Q: What does r²SCAN give for Al4 La1 Ni2 Zn1 in Immm, no. 71?
A: The electrical resistivity at 300 K is 14.5 μΩ-cm.

Q: What does GGA-PBEsol give for Lu1 Si1 in Cmcm, no. 63?
A: The electrical resistivity at 300 K is 18.6 μΩ-cm.
Experimentally, it has a resistivity of 77 μΩ cm (298 K).

Q: What does r²SCAN give for A15 Nb₃Sb?
A: The electrical resistivity at 300 K is 75.2 μΩ-cm.
Experiment gives it a resistivity of 72 μΩ cm (single crystal, 300 K, four-probe ac).

Task: estimate the r²SCAN result for epsilon-Au₃In.
Answer: electrical resistivity at 300 K 11.2 μΩ-cm

Task: estimate the GGA-PBEsol result for Rh1 Tc1 in R3̄m, no. 166.
Answer: electrical resistivity at 300 K 11.5 μΩ-cm

Q: What does r²SCAN give for B2 C2 Th1 in P4/mbm, no. 127?
A: The electrical resistivity at 300 K is 18.7 μΩ-cm.

Q: What does r²SCAN give for Mo2 Nb1 in I4/mmm, no. 139?
A: The electrical resistivity at 300 K is 4.5 μΩ-cm.

Q: What does GGA-PBEsol give for Cu6 Sb1 in P4/mmm, no. 123?
A: The electrical resistivity at 300 K is 7.3 μΩ-cm.